DFT results

A film, in (101) orientation, of Co2Ni4Zr (thickness t ≈ 11 Å (ordered-cell indices), Pd substitution at the outermost Ni sites) was studied in r2SCAN, where its calculated E_gap equals 0.00 eV.
Within r2SCAN, Al substituting for Si in Pt2Co2SiGe [P4mm] (1 in 4) is found to have a substitution energy E_sub of -0.02 eV.
Within r2SCAN, a film, in (100) orientation, of Pd2Si2Sr (thickness ≈ 8 Å, Zn substituted for the outermost Pd) is found to have a density of electronic states g(E) within roughly 0.2 eV on either side of the Fermi level of 0.348 states/eV per atom.
Within HSE06, tetragonal Ag3GaTe4 [#121] is found to have a density of electronic states g(E) within roughly 0.4 eV on either side of the Fermi level of 0.534 states/eV per atom.
Within HSE06, a 2D form of BrO2U is found to have a largest atomic spin magnetic moment of 0.839 μ_B.
Within WC, tetragonal Au4BiPd5 (110) [#123] (4.7-Å-thick slab) is found to have a calculated E_gap of 0.00 eV.
The (0001) surface plane of hexagonal niobium digermanide (NbGe2) [#181] (6.8-Å-thick slab) was studied in r2SCAN+SOC, where its calculated E_gap equals 0.00 eV. Measurements on bulk NbGe2 (P6222) find a band gap of 0 eV (a metal, no gap).
Hafnium incorporated on the vanadium sublattice in corundum-type vanadium(III) oxide [#167] (1 of 16 replaced) was studied in HSE06 (remark: doubtful: the cell isn't fully relaxed), where its substitution energy E_sub equals -1.32 eV.
Within PBEsol, a neutral zinc-on-hafnium antisite in tetragonal HfScZn2 [#123] (32 atoms/cell) is found to have a density of electronic states g(E) within roughly 0.4 eV on either side of the Fermi level of 0.746 states/eV per atom.
A neutral aluminum-on-sodium antisite in tetragonal AlNaSi [#129] (24-site supercell, all Δμ = 0 relative to the elemental phases) was studied in PBEsol, where its formation energy equals 1.29 eV.
Within HSE06, sulfur incorporated on the nitrogen sublattice in pyrite-type palladium pernitride (1 of 32 replaced) (remark: doubtful: it includes the strain energy of another functional's geometry) is found to have a substitution energy E_sub of -0.46 eV.
orthorhombic Mo3S4Se4W [#25] was studied in optB88-vdW, where its calculated widest gap in the density of states around EF equals 0.819 eV and its calculated E_LUMO − E_HOMO equals 0.819 eV.